DFT (PBEsol) predicts that β-PdCu has a calculated electronic band gap of 0.0 eV. When it is measured, the band gap is 0 eV (metallic, no gap).

HSE06 hybrid DFT gives Ga<sub>6</sub>AlAsSb<sub>6</sub> (Imm2, orthorhombic) a calculated electronic band gap of 0.9 eV.

DFT-LDA predicts that HfZrI<sub>4</sub>Cl<sub>2</sub> (C2, monoclinic) ((001) biaxial strain, ε = -2%) has a calculated electronic band gap of 0.0 eV.

DFT-LDA predicts that TlGaSTe (P3m1, trigonal) ((0001) biaxial strain, ε = +2%) has a calculated electronic band gap of 0.0 eV.

HSE06 hybrid DFT predicts that MgCd<sub>3</sub>Zn<sub>2</sub>O<sub>6</sub> (Cm, monoclinic) has a calculated electronic band gap of 1.8 eV.

DFT (PBEsol) predicts that Mn<sub>5</sub>B<sub>3</sub> (I4/mcm, tetragonal) has a calculated electronic band gap of 0.0 eV.

PBEsol+DMFT predicts that MnPd (P4/mmm, tetragonal) (at 3 gigapascals) (remark: not the ground state) has a calculated electronic band gap of 0.0 eV.

HSE06 hybrid DFT gives Mn6FeInO2 (Fm-3m) (-1.2% biaxial strain in the (001) plane) a calculated electronic band gap of 0.0 eV.